Calculated properties

* CrMoN₂ in P3̄m1, no. 164: PET-OMat-S (machine-learned potential) lowest optical phonon at the zone centre (negative if imaginary) -31.78 cm⁻¹
* Mn₂FePtPd₂ in P4mm, no. 99, +3% uniaxial strain along [110]: r2SCAN meta-GGA (remark: not the ground state) reflectance at 589 nm 51.76 %, refractive index at 589 nm 2.352, extinction coefficient at 589 nm 2.875, refractive index at 193 nm 1.071, extinction coefficient at 193 nm 1.802
* CClF3 in Cmc21, at 2 GPa: MACE-MPA-0+D3(BJ) (machine-learned potential) volume 14.4 Å³/atom
* FePt₄Zn in P4/mmm, no. 123: SOGGA11 volume 14.6 Å³/atom
* Al₃NbMo₄ in P4/mmm, no. 123, -1.5% biaxial strain in the (100) plane: mTASK density of states within about 0.2 eV of the Fermi level 0.502 states/eV per atom
* Zr₂P₂Te in Immm, no. 71: PET-OMat-S (machine-learned potential) volume 25.3 Å³/atom
* K₃RbPbP₂ in R3m, no. 160: rSCAN formation energy -0.18 eV/atom
* Nb₃Pd₄ in I4/mmm, no. 139: MACE-MPA-0 (machine-learned potential) volume 16.6 Å³/atom
* Mg₃W₂N₆ in I4/mmm, no. 139: r2SCAN meta-GGA density 6.572 g/cm³, mean distance to the nearest neighbour 1.955 Å, lattice constant a 3.872 Å, lattice constant c 17.68 Å, mean distance from the Mg site to its first shell of neighbours 2.366 Å
* ZrCdAl₂ in P4/mmm, no. 123: HSE06 hybrid DFT (remark: without LO-TO splitting) highest zone-center phonon 296 cm-1
* SmNiRuGe₂ in I4̄m2, no. 119, at 4.5 GPa: HSE06 hybrid DFT calculated band gap 0.00 eV
* MnCo2Al in Fm-3m: optB88-vdW magnetic moment 1.00 μB/atom [measured: saturation moment per atom = 1.018 μB]
* C₆H₈B₂Te₄ in P1̄, no. 2: r2SCAN+D3(BJ) hole mass (harmonic mean over directions) 1.422 m_e
* CS2 in P42/mnm, at 2 GPa: DD-r2SCANH calculated smallest direct gap 4.141 eV
* MnAg₃ in Pm3̄m, no. 221: r2SCAN meta-GGA (remark: not the ground state) density of states within about 0.2 eV of the Fermi level 0.384 states/eV per atom, mean Fermi velocity 9.129 10⁵ m/s, spin polarisation near the Fermi level -30.83 %, shear modulus (Hill average) 32.91 GPa, Young's modulus (Hill average) 89.00 GPa, elastic constant C11 120.5 GPa
* Ta₂VSnSe₈ in P3m1, no. 156, -3% uniaxial strain along [11-20], other dimensions held: r2SCAN+rVV10 mean distance to the nearest neighbour 2.582 Å, shortest distance from Sn to its first shell of neighbours 2.629 Å, longest distance from Sn to its first shell of neighbours 2.645 Å
* NbRh2Fe in P4/mmm: rVV10 (remark: doubtful: the cell is unstable against strain in DFT) elastic constant C11 200.9 GPa, elastic constant C12 263.7 GPa, elastic constant C13 129.1 GPa, elastic constant C33 368.9 GPa, elastic constant C44 74.95 GPa
* Ca₂Sb₂O₇ in P2₁, no. 4: MACE-MPA-0 (machine-learned potential) volume 13.3 Å³/atom [measured: Ca2Sb2O7 (Fd-3m): volume = 12.27 Å³/atom (diffraction)]
* La₂Se₂HF in P6̄m2, no. 187: DFT-LDA formation energy -2.39 eV/atom
* K₂TaAlO₆ in Fm3̄m, no. 225, -1.5% uniaxial strain along [001]: r2SCAN meta-GGA density of states within about 0.2 eV of the Fermi level 0.583 states/eV per atom, energy relative to the unstrained cell 2.275 meV/atom, uniaxial stress, positive in tension -4.216 GPa
* VPtS₂Se₂ in Pm, no. 6: rVV10+SOC density of states within about 0.2 eV of the Fermi level 0.328 states/eV per atom, largest spin moment on one atom 1.064 μB, largest orbital moment on one atom, in size 0.011 μB
* HfZrAg in P4/nmm, no. 129: N12 formation energy -0.08 eV/atom
* LaPd6Bi in P4/mmm: WC (remark: doubtful: it includes the strain energy of another functional's geometry) formation energy -0.50 eV/atom
* Cu₂Te in Cmcm, no. 63, +2% biaxial strain in the (010) plane, other dimensions held: r2SCAN+D3(BJ) mean distance to the nearest neighbour 2.509 Å, shortest distance from Te to its first shell of neighbours 2.547 Å, longest distance from Te to its first shell of neighbours 2.550 Å
* wurtz-kesterite Ag₂ZnSiS₄, -1.5% uniaxial strain along [010]: HSE06 hybrid DFT electron effective mass 0.23 m_e
* MnP-type MoAs: WC calculated band gap 0.00 eV
* TiNi₆Sb in P4/mmm, no. 123: GGA-PBEsol volume 11.9 Å³/atom
* Sr₂OsBiO₆ in R3̄, no. 148: DFT-LDA density of states within about 0.2 eV of the Fermi level 0.355 states/eV per atom, spin polarisation near the Fermi level -13.79 %, largest spin moment on one atom 1.598 μB
* Sr₂ZrPd₃Sb₄ in P4̄m2, no. 115: DFT-LDA volume 23.5 Å³/atom
* Rh₇Au in Fm3̄m, no. 225: GFN1-xTB (tight binding) shear modulus (Hill average) 52.96 GPa, Young's modulus (Hill average) 144.9 GPa, elastic constant C11 262.0 GPa, elastic constant C12 142.8 GPa, elastic constant C44 48.97 GPa, Poisson's ratio (Hill average) 0.368
* RaVF₆ in R3̄m, no. 166: r2SCAN meta-GGA density 5.470 g/cm³, mean distance to the nearest neighbour 1.975 Å, lattice constant a 7.524 Å, lattice constant c 7.262 Å, mean distance from the V site to its 6 nearest neighbours 1.851 Å
* Ca₂CrP₃ in P1̄, no. 2: r2SCAN+rVV10 density of states within about 0.4 eV of the Fermi level 0.385 states/eV per atom